DFT results

DD-r2SCANH run on triclinic RbLi₂InBr₅Cl (P1), P = 1 GPa finished: calculated smallest direct gap = 5.949 eV
RS-DDH run on orthorhombic Mg₃CdO₄ (Imm2) finished: calculated smallest direct gap = 4.567 eV
HSE06 run on orthorhombic Y₂ScInN₄ (Pmmm), P = 10 GPa finished: calculated smallest direct gap = 1.768 eV
HSE06 run on monoclinic CsI₂ (C2/m), under biaxial strain of +2% in the (100) plane finished: calculated smallest direct gap = 2.407 eV
HSE06 run on rhombohedral NaAlS₂ (R3̄m) finished: calculated smallest direct gap = 4.088 eV
GLLB-SC run on monoclinic Be₃ZnSeTe₃ (Pm), (100) plane strained biaxially by +2%, remaining dimensions unchanged finished: calculated smallest direct gap = 2.561 eV
TASK run on tetragonal LiSr₂AgO₄ (P4/mmm), under uniaxial strain of -1.5% in the [001] direction finished: calculated smallest direct gap = 1.419 eV
HSE06 run on orthorhombic Rb₄Au₄Se₂TeS (Imm2) finished: calculated smallest direct gap = 2.883 eV
LAK run on tetragonal yttrium oxytelluride (I4/mmm), cell parameters taken from La₂O₂Te finished: calculated smallest direct gap = 2.324 eV
HSE06 run on 2H-SiGe finished: calculated smallest direct gap = 1.139 eV
LDA run on CsKNaSb (P-3m1), -3% uniaxial strain along [11-20] finished: calculated smallest direct gap = 0.572 eV
HSE06 run on monoclinic SnCdS₂ (Pm), cell parameters taken from SnGeS₂ finished: calculated smallest direct gap = 1.297 eV
WC run on monoclinic GaAlN₂ (Cm), under uniaxial strain of +2.25% in the [100] direction finished: calculated smallest direct gap = 2.851 eV
vdW-DF-C09 run on Mg5S2Te3 (I-4m2) finished: calculated smallest direct gap = 2.385 eV
WC run on rhombohedral beta-CuCNS finished: calculated smallest direct gap = 2.792 eV; vs expt.: CuCNS (rhombohedral beta-CuCNS, R3m): smallest direct gap = 3.84 eV (film, UV-vis absorption)
WC run on tetragonal LiLa₂AuO₂Te₂ (P4̄m2), under biaxial strain of +0.75% in the (001) plane finished: calculated smallest direct gap = 1.216 eV
HSE06 run on monoclinic Au₂Al₂SeS₃ (C2), cell parameters taken from Ag₂Al₂SeS₃ finished: calculated smallest direct gap = 3.058 eV
mBEEF run on rhombohedral SrBi₂TiO₆ (R3), P = 4 GPa finished: calculated smallest direct gap = 3.289 eV
HSE03+SOC run on tetragonal Rb₄SSe (P4/mmm) finished: calculated smallest direct gap = 2.505 eV, polycrystalline shear modulus in the Voigt-Reuss-Hill approximation = 7.45 GPa, modulus of elasticity (Hill average) = 19.29 GPa, single-crystal elastic constant C11 = 25.15 GPa, single-crystal elastic constant C12 = 12.33 GPa, single-crystal elastic constant C13 = 9.45 GPa
Hartree-Fock run on monoclinic In₃AlN₃As (Cm) (remark: doubtful) finished: calculated smallest direct gap = 6.676 eV
HISS run on rhombohedral Ga₄C₃ (R3̄m), under biaxial strain of +0.8% in the (0001) plane finished: calculated smallest direct gap = 2.775 eV, E_strained − E_unstrained = 2.176 meV per atom, ⟨σ_∥⟩ (tension positive) = 3.553 GPa
r²SCAN run on trigonal Cs₂KAt₃ (P3̄m1) finished: calculated smallest direct gap = 3.620 eV
HSE06 run on monoclinic Ba₂Ag₂S₂Se (C2/m), under biaxial strain of -1.5% in the (001) plane finished: calculated smallest direct gap = 2.017 eV, E_strained − E_unstrained = 3.653 meV per atom, ⟨σ_∥⟩ (tension positive) = -1.361 GPa
LDA run on Na2PdH4 (I4/mmm) finished: calculated smallest direct gap = 2.085 eV